Computed values

Task: estimate the r2SCAN+D3(BJ) result for Ga2AlAs3(0 1 0) in Imm2 (film thickness 18.3 Å).
Answer: IP 5.4 eV

Q: What does PET-OMAD-S (machine-learned potential) give for InAl2Sb3(0 1 0) in Imm2 (film thickness 6.7 Å)?
A: The surface energy is 0.6 J/m2.

Q: What does PET-OMAD-S (machine-learned potential) give for a 2D sheet of InSbTe3 in R3m (layer number N = 1) (remark: doubtful: it includes the strain energy of another functional's geometry)?
A: The formation energy is -0.2 eV atom⁻¹.

Q: What does PBE+D3(BJ) give for a 2D sheet of Bi3Sb3Se5S4?
A: The calculated E_g is 0.6 eV.

Q: What does PBE+D3(BJ) give for N substituting for Se (site 1 of 3) in nevskite (BiSe) in P-3m1 (1 out of 18) (remark: doubtful: the moment doesn't fit the electron count, so bands are partly filled on this k-mesh)?
A: The calculated E_LUMO − E_HOMO is 0.000 eV.

Q: What does GGA-PBEsol give for BaThTe4(1 1 0) in C2/m (film thickness 11.4 Å)?
A: The surface energy is 0.6 J/m2.

Q: What does PET-OMat-S (machine-learned potential) give for RuNiGe2 in P21?
A: The bulk elastic modulus is 154 GPa.

Task: estimate the r2SCAN meta-GGA result for a thin (100)-oriented layer of PdNiGeSi (thickness ≈ 8 Å, indices referred to the ordered cell, Ta substituted for the outermost Ge).
Answer: calculated E_g 0.0 eV

Task: estimate the GGA-PBEsol result for neutral antisite Cu on the Al sublattice (site 5 of 5) in CuAl7 in P2/m (32-atom simulation cell).
Answer: average outward displacement of the defect's nearest neighbors -0.036 angstrom and maximum host-atom displacement 0.117 angstrom

Q: What does vdW-DF-cx give for Ge2N2O(1 1 0) in Cmc21 (film thickness 19.7 Å)?
A: The electron affinity is 4.5 eV.

Q: What does GGA-PBE give for a 2D sheet of MoSTe (remark: doubtful)?
A: The IP is 5.8 eV.

Q: What does GGA-PBE give for Ta3CN2(0 1 0) in Ama2 (film thickness 4.5 Å)?
A: The average nearest-neighbor distance is 2.010 angstrom, the film thickness measured between the outermost atomic centers is 3.538 angstrom and the shortest interatomic distance d_min is 1.995 angstrom.

Q: What does PET-MAD-S 1.6+D3(BJ) (machine-learned potential) give for Ag3NbS4 in P-43m?
A: The formation energy is -0.6 eV atom⁻¹.

Task: estimate the r2SCAN meta-GGA result for Cl substituting for N (site 5 of 6) in TiTa2Nb3N6 in P3m1 (4.17% Cl).
Answer: cell length a 2.954 angstrom, lattice parameter c 17.26 angstrom, average distance from the dopant site to its 6 nearest neighbors 2.345 angstrom and volume change per atom 1.820 %

Task: estimate the DFT-LDA result for the (001) surface of orthorhombic MnP in Pnma (11.7 Å film).
Answer: work function φ 5.1 eV

Q: What does GGA-PBE give for a thin (001)-oriented layer of HfO2 (with a thickness of about 10 Å)?
A: The electron affinity is 3.7 eV.

Task: estimate the PET-OMAD-S (machine-learned potential) result for the (100) surface of InBi in P4/nmm (9.9 Å film).
Answer: surface energy 0.4 J/m2

Task: estimate the r2SCAN meta-GGA result for NaCl-type SnS.
Answer: atomic volume 24 Å³/atom
When it is measured, the volume is 24.39 Å³/atom (diffraction).

Task: estimate the GGA-PBEsol result for a thin (010)-oriented layer of YScInN3 (thickness ≈ 7 Å, indices referred to the ordered cell, La substituted for the outermost Y).
Answer: IP 3.4 eV

Q: What does HSE06@PBE give for tetragonal ZrOS in P4/nmm?
A: The calculated E_g is 1.9 eV.

Task: estimate the r2SCAN+rVV10 result for Tl substituting for Cd (next to 3 S and 1 Te) in Cd2MgZnS3Te in Pm (1 in 8).
Answer: total magnetic moment per cell 0.993 μ_B and largest atomic spin magnetic moment 0.163 μ_B

Task: estimate the DFT-LDA result for a neutral Te vacancy in NiTe2 in Pa-3 (24-atom supercell, Te-rich conditions) (remark: doubtful: it includes the strain energy of another functional's geometry).
Answer: defect formation energy 1.9 eV

Q: What does PBE+D3(BJ) give for Nb substituting for Ir in IrTe2 in P-3m1 (11.1% Nb)?
A: The average DOS within approximately ±0.4 eV of the Fermi level is 0.460 states/eV per atom.

Task: estimate the GGA-PBE result for the (010) surface of MnVP2 in Pmn21 (5.3 Å film) (remark: doubtful: it includes the strain energy of another functional's geometry).
Answer: surface energy 2.4 J/m2

Q: What does SevenNet-0 (machine-learned potential) give for HfZrTiN3(0 1 0) in Imm2 (film thickness 4.5 Å)?
A: The surface energy is 1.3 J/m2.

Q: What does MACE-MPA-0 (machine-learned potential) give for a neutral Sb vacancy in RuSbAs in Pmn21 (under -1% of biaxial strain in the (010) plane (on the ordered crystal's own axes), 24-atom cell, from the pure elements)?
A: The defect formation energy is 2.3 eV.

Q: What does PBEsol+D3(BJ) give for InGaAsSb(11-20) in R3m (film thickness 8.8 Å)?
A: The calculated minimum direct band gap is 0.763 eV.

Q: What does GGA-PBEsol give for NaLi3Ta4O12 in R32?
A: The atomic volume is 11 Å³/atom.

Q: What does vdW-DF-cx give for 3C-SiC in F-43m?
A: The shear modulus (VRH average) is 186.6 GPa, the E_Hill is 435.1 GPa, the C11 is 385.3 GPa, the C12 is 132.8 GPa, the C44 is 242.6 GPa and the Voigt-Reuss-Hill Poisson ratio ν_VRH is 0.166.
Experiment gives it a shear modulus of 168 GPa (β, single crystal, unrelaxed, resolved on {111}<110> slip system, from measured elastic constants), a Young's modulus of 450 GPa (polycrystal, CVD, average of commercial grades), a C11 of 395 GPa (3C, single crystal), a C12 of 142 GPa (zinc blende (3C, beta), quoted earlier experiment), a C44 of 256 GPa (cubic) and a Poisson's ratio of 0.14 (3C (β)).

Q: What does r2SCAN+D3(BJ) give for CaZrS3(0 1 0) in Pnma (film thickness 3.7 Å)?
A: The electron affinity is 3.9 eV.

Q: What does GGA-PBE give for neutral antisite Sb on the Al sublattice in InAlNSb in P3m1 (36-site supercell, all Δμ = 0 relative to the elemental phases)?
A: The defect formation energy is 2.0 eV.

Task: estimate the HSE06@PBE result for zinc-blende ZnTe(1 1 0) (film thickness 6.6 Å).
Answer: electron affinity 3.4 eV
In the lab, ZnTe (cubic, F-43m) shows an electron affinity of 3.53 eV (298 K).